When O4 Sc1 V1 (I4_1/amd, tetragonal) (lattice fixed to that of DyVO4) is calculated with r²SCAN, the lowest zone-center optical phonon frequency (negative if imaginary) is 17.99 cm⁻¹.
When ordered Sn0.875Ge0.125AsSe (P2, monoclinic) is calculated with rVV10, the directionally averaged hole effective mass (harmonic mean) is 0.552 m_e, the G_VRH is 11.37 GPa, the modulus of elasticity (Hill average) is 29.69 GPa, the max. Γ phonon freq. (computed cell) is 258.7 cm⁻¹, the alloy formation enthalpy from the Pnna parent compounds GeAsSe and SnAsSe is 3.266 meV atom⁻¹ and the VRH Poisson's ratio is 0.305.
When In1 La1 Sc2 (P4/mmm, tetragonal) (lattice fixed to that of LaY2In) is calculated with GGA-PBEsol (remark: without LO-TO splitting), the top zone-centre optical mode is 148 cm⁻¹.
When Pd1 Te5 (P2/m, monoclinic) is calculated with PET-OMAD-S (machine-learned potential), the cell volume per atom is 27.5 Å3/atom.
We ran r²SCAN on Li7 O6 Ta1 (R3, rhombohedral) (+2.4% isotropic strain within the (0001) plane) and found that its static dielectric constant is 13.1.
We ran r²SCAN on H6 Pt1 Zn1 (R-3, rhombohedral) and found that its heat of formation is 0.06 eV atom⁻¹.
We ran r²SCAN on I2 Rb1 Tl1 (R3m, rhombohedral) and found that its static dielectric constant is 9.1.
We ran evGW0@PBEsol on KYSSe (R3m) and found that its computed energy gap is 3.60 eV.
When In3 Ni1 Se6 V2 (P-62m, hexagonal) is calculated with MACE-MPA-0 (machine-learned potential), the cell volume per atom is 22.7 Å3/atom.
When ordered Ti3Mo0.5W0.5Ge2 (C2/m, monoclinic) is calculated with HSE, the cell volume per atom is 15.4 Å3/atom.
When Be1 Te5 Zn4 (I-4m2, tetragonal) is calculated with GGA-PBEsol, the elastic stiffness coefficient c13 is 40.56 GPa, the elastic stiffness coefficient c33 is 76.27 GPa, the elastic stiffness coefficient c44 is 34.44 GPa, the VRH Poisson's ratio is 0.284, the isotropic aggregate VP is 3.934 km/s and the transverse acoustic velocity vT in polycrystalline form is 2.162 km/s.
When Cs1 Na2 P1 (R3m, rhombohedral) is calculated with HSE, the computed energy gap is 0.59 eV.
When TaTiNb4Si4 (P4/m) (+0.5% biaxial strain in the (001) plane) is calculated with rev-vdW-DF2, the computed energy gap is 0.00 eV.
When BS (Fmm2) is calculated with DFT-LDA, the heat of formation is -0.56 eV atom⁻¹.
We ran PET-MAD-S 1.6 (machine-learned potential) on matlockite-type BaFCl (P4/nmm) (+2.4% shear strain between [001] and [110]) and found that its strain energy is 0.872 meV atom⁻¹ and its tangential stress is 0.481 GPa.
We ran r²SCAN on Mg3 Mn3 Se4 Te2 (P3m1, trigonal) (remark: not the ground state) and found that its computed energy gap is 0.81 eV.
We ran GGA-PBEsol on C3 Lu2 N6 (R-3c, rhombohedral) (under uniaxial strain of -0.8% in the [1-100] direction) and found that its cell volume per atom is 15.0 Å3/atom. Experiment gives unstrained C3 Lu2 N6 (R-3c) a volume of 15.13 Å³/atom (293 K, diffraction).
We ran DFT-LDA on ordered Sn1.5Ge0.5C (Cm, monoclinic) and found that its cell volume per atom is 18.5 Å3/atom.
We ran HSE on As1 Zr2 (I4/mmm, tetragonal) (external pressure of 16 GPa) and found that its computed energy gap is 0.00 eV.
We ran GGA-PBEsol on Ga1 Li1 O4 Zn2 (I-42m, tetragonal) (remark: without LO-TO splitting) and found that its top zone-centre optical mode is 629 cm⁻¹.
When Hg2 S3 Se3 Zn4 (P3m1, trigonal) (under uniaxial strain of +1% in the [0001] direction) is calculated with GLLB-SC, the computed Eg (direct) is 1.243 eV.
When Mo3 S7 Se1 Sn1 (P3m1, trigonal) is calculated with r²SCAN+D3(BJ), the crystal density is 5.093 g/cm^3, the average nearest-neighbour interatomic distance is 2.457 angstrom, the unit-cell parameter a is 3.290 angstrom, the c is 24.69 angstrom and the average distance from the Mo site to its 6 nearest neighbors is 2.446 angstrom.
We ran GGA-PBEsol on Ge1 Ni1 Pd1 (P4/nmm, tetragonal) (under uniaxial strain of +1% in the [001] direction) and found that its ρλ product along [001] is 32.44 10⁻¹⁶ Ω m², its strain energy is 0.895 meV atom⁻¹ and its uniaxial stress (tension positive) is 2.102 GPa.
We ran HSEsol on ordered Ta0.5Nb0.5W (Fm-3m, cubic) and found that its D(E) averaged from about 0.2 eV below to about 0.2 eV above EF is 0.625 states/eV per atom and its mean Fermi velocity ⟨vF⟩ is 7.897 10⁵ m/s.
When O4 Sn1 V1 (Cmmm, orthorhombic) is calculated with mBEEF, the cell volume per atom is 11.0 Å3/atom.
When Fe7 Ga1 (I4/mmm, tetragonal) is calculated with MACE-MPA-0 (machine-learned potential) (remark: without LO-TO splitting), the top zone-centre optical mode is 254 cm⁻¹.
When CaYPt2 (Amm2) is calculated with GGA-PBEsol, the bulk modulus B is 89 GPa.
We ran HSE on Al1 Au2 Mg1 (P4/mmm, tetragonal) and found that its θD from the mean sound velocity is 224.0 K.
We ran PET-OMAD-S (machine-learned potential) on Ag1 Co1 Te4 (P2/m, monoclinic) (external pressure of 1 GPa) and found that its cell volume per atom is 23.7 Å3/atom.
When Ag3 Au1 Cs1 Rb1 Sb2 (Cm, monoclinic) is calculated with optB86b-vdW, the directionally averaged hole effective mass (harmonic mean) is 0.310 m_e.
We ran r²SCAN+D3(BJ)-ATM on Cu1 Pd1 (R-3m, rhombohedral) and found that its D(E) averaged from about 0.2 eV below to about 0.2 eV above EF is 0.438 states/eV per atom, its mean Fermi velocity ⟨vF⟩ is 6.568 10⁵ m/s, its ħω_p (directional average) is 6.765 eV, its intraband plasma frequency ωp (E ∥ ab) is 7.053 eV, its ħω_p,c is 6.148 eV and its mean ρ0 × λ over crystal directions is 8.304 10⁻¹⁶ Ω m².
When Cd2HgZn2S5 (R3m) is calculated with optB86b-vdW, the computed energy gap is 0.62 eV.